Computed values

## Sn₃Te in P4/mmm, tetragonal
DFT (r2SCAN) results
cell volume per atom: 30 Å³ per atom

## CrFeIr2 in Pmm2, 1 + 1 superlattice
DFT (PBEsol) results
cell volume per atom: 12 Å³ per atom

## V₆TiHf in P4mm, tetragonal, (1,1) superlattice
r²SCAN+D3(BJ) results
cell volume per atom: 15 Å³ per atom

## InScN₂ in Cmmm, orthorhombic, (1,1) superlattice
DFT (r2SCAN) results
cell volume per atom: 16 Å³ per atom

## CuAlPd₂ in Pmma, orthorhombic, (2,2) superlattice
hybrid DFT (HSE06) results
cell volume per atom: 14 Å³ per atom

## V₂TaZrGeSi in P4mm, tetragonal, (1,1) superlattice
SevenNet-0 (machine-learned potential) results
cell volume per atom: 16 Å³ per atom

## Cu₃NiPt₂Pd₂ in P4mm, tetragonal, (1,1) superlattice
DFT-LDA results
cell volume per atom: 13 Å³ per atom

## Ni₅Cu₅Ti₂ in Pmma, orthorhombic, (2,2) superlattice
DFT (r2SCAN) results
cell volume per atom: 12 Å³ per atom

## CdTlAu₂Sc₄ in P4/mmm, tetragonal, (1,1) superlattice
DFT (PBEsol) results
cell volume per atom: 20 Å³ per atom

## tetragonal NbKO₃
MACE-MPA-0 (machine-learned potential) results
cell volume per atom: 14 Å³ per atom
lab value: volume = 12.98 Å³/atom (diffraction)

## Al₂Au₂Ba in P4/nmm, tetragonal
DFT (PBEsol) results
cell volume per atom: 22 Å³ per atom

## CdMgGe₂P₄ in R3m, rhombohedral, (1,1) superlattice
PET-MAD-S 1.6 (machine-learned potential) results
cell volume per atom: 23 Å³ per atom

## In₂Zn₂As₂SeS in Pm, monoclinic, (1,1) superlattice
SevenNet-0 (machine-learned potential) results
cell volume per atom: 26 Å³ per atom

## SiGeSe₂S₂ in P2₁, monoclinic, (2,2) superlattice
PET-MAD-S 1.6+D3(BJ) (machine-learned potential) results
cell volume per atom: 25 Å³ per atom

## Rh₂VMn in P4/mmm, tetragonal, (2,2) superlattice
DFT (PBEsol) results
remark: not the ground state
cell volume per atom: 13 Å³ per atom

## AlTe in P6₃/mmc, hexagonal
hybrid DFT (HSE06) results
cell volume per atom: 25 Å³ per atom

## Ta in Im3̄m, cubic
DFT (PBEsol) results
cell volume per atom: 18 Å³ per atom
lab value: volume = 18.06 Å³/atom (diffraction)

## GeZrO₃ in R3m, rhombohedral
DFT (r2SCAN) results
cell volume per atom: 14 Å³ per atom

## Pt2Mo-type VNi2 in Immm
HSE12s results
cell volume per atom: 11 Å³ per atom
lab value: volume = 11.57 Å³/atom (diffraction)

## Zn2Cd2SSeTe2 in C2, 1 + 1 superlattice
hybrid DFT (HSE06) results
cell volume per atom: 28 Å³ per atom

## ZnMgC in P4/mmm, tetragonal, (4,4) superlattice
DFT (r2SCAN) results
cell volume per atom: 12 Å³ per atom

## IrGe in Pnma, orthorhombic
DFT (PBEsol) results
cell volume per atom: 15 Å³ per atom
lab value: volume = 15.37 Å³/atom (diffraction)

## CuFeNiCo in Pmn2₁, orthorhombic, (2,2) superlattice
PET-OMat-S (machine-learned potential) results
cell volume per atom: 11 Å³ per atom

## TiV2MoN2 in Imm2
DFT (r2SCAN) results
cell volume per atom: 11 Å³ per atom